Computed values

Q: What does r2SCAN meta-GGA give for ZrVS2 [Pmma, #51]?
A: The volume is 16.7 Å³/atom.

Q: What does DFT-LDA give for Cd2ZnS2Se [P3m1] (at 6 GPa)?
A: The volume is 21.7 Å³/atom.

Task: estimate the r2SCAN meta-GGA result for Sc6MnTeSe [P-62m, #189].
Answer: volume 21.4 Å³/atom

Q: What does MACE-MPA-0 (machine-learned potential) give for Ni2MnSb [Pm-3m]?
A: The volume is 14.6 Å³/atom.
In experiments on Ni2MnSb (Fm-3m), the volume is 13.50 Å³/atom (diffraction).

Task: estimate the HSE06 hybrid DFT result for PbSi7C3Ge5 [R3m, #160] (P = 12 GPa).
Answer: volume 16.3 Å³/atom

Q: What does MACE-MPA-0 (machine-learned potential) give for Ag2HgSnS2Se2 [P1, #1]?
A: The volume is 27.3 Å³/atom.

Q: What does DFT (PBEsol) give for Ba4Pt2AuZn [P-6m2, #187] (biaxial ε∥ = +2.4%, (11-20) plane)?
A: The volume is 38.3 Å³/atom.

Task: estimate the r2SCAN meta-GGA result for Mo4IrRhCu2 [P4/mmm, #123] (biaxial ε∥ = -1.5%, (001) plane).
Answer: volume 13.9 Å³/atom

Q: What does PET-MAD-S 1.6 (machine-learned potential) give for zircon-type ScVO4 [I41/amd] (-2.4% uniaxial strain along [001])?
A: The volume is 11.6 Å³/atom.
When unstrained ScVO4 (I41/amd) is measured, the volume is 11.72 Å³/atom (diffraction).

Task: estimate the SevenNet-0 (machine-learned potential) result for Hg2GePbP4 [I-4, #82].
Answer: volume 26.0 Å³/atom

Task: estimate the r2SCAN meta-GGA result for Bi3As5Te6 [Pm].
Answer: volume 30.4 Å³/atom

Q: What does MACE-MPA-0 (machine-learned potential) give for SrCo2GeP [Cm]?
A: The volume is 17.3 Å³/atom.